Calculated properties

## layered antiperovskite Li₇O₂Br₃ (I4/mmm, No. 139)
r2SCAN results
mean atomic volume: 13.9 Å³/atom
experiment: volume 14.66 Å³/atom (diffraction)

## C-type Dy₂O₃
r2SCAN results
mean atomic volume: 14.9 Å³/atom
experiment: volume 15.01 Å³/atom (diffraction)